1. Ge4SSe3 (space group Pm), uniaxially strained by +2% along [100], zero transverse strain: PBEsol0 theoretical Eg 2.1 eV [measured: GeS0.25Se0.75 (alloy, Pnma): band gap 1.27 eV (nanostructure, diffuse reflectance)]
2. ScRh6C2Se2 (space group Pm), +3% biaxial strain in (010), no Poisson relaxation: DFT-PBEsol theoretical Eg 0.0 eV
3. Al2InGaO6 (space group R3): HSE06@PBE theoretical Eg 4.8 eV
4. HfZrCN (space group P3m1), -1.2% uniaxial deformation along [1-100]: optB88-vdW theoretical Eg 0.0 eV
5. alpha-Si3N4: DFT (LDA) theoretical Eg 4.6 eV [measured: optical gap 5.6 eV (powder, diffuse reflectance edge)]
6. Nb4AsP3 (space group P1): HSEsol theoretical Eg 0.0 eV
7. CaBaHfZrO6 (space group Pm), uniaxially strained by +3% along [100], zero transverse strain: DFT-PBE theoretical Eg 3.7 eV
8. SnGeSi6 (space group P-42m), at 1 GPa: GW (G₀W₀@PBE) theoretical Eg 0.5 eV
9. WSe3 (space group P-421m): HSE06@PBE theoretical Eg 1.3 eV
10. AuPdSnBi (space group P3m1), on the lattice of AuCuSnBi: DFT-PBEsol theoretical Eg 0.0 eV
11. ZrMoN2 (space group P-6m2), +1% (10-10) biaxial strain: DFT-PBEsol theoretical Eg 0.0 eV
12. GeSb2Se4, two-dimensional crystal, biaxial strain ε∥ = -0.8%: HSE06@PBE theoretical Eg 0.6 eV
13. Ga3ScO6 (space group Cm), -3.6% biaxial strain in the (001) plane: rSCAN (remark: doubtful: the step to a band edge, which was taken from another method's bands, may not hold here) theoretical Eg 3.7 eV
14. NaNbO3 (space group Pm-3m): DFT-r2SCAN theoretical Eg 2.1 eV [measured: band gap 3.29 eV (cubic perovskite)]
15. WMoSe4, sheet, +0.5% biaxial strain in its plane: GFN1-xTB (tight binding) theoretical Eg 1.6 eV
16. SrNbO3 (space group I4/mcm): SCAN theoretical Eg 0.0 eV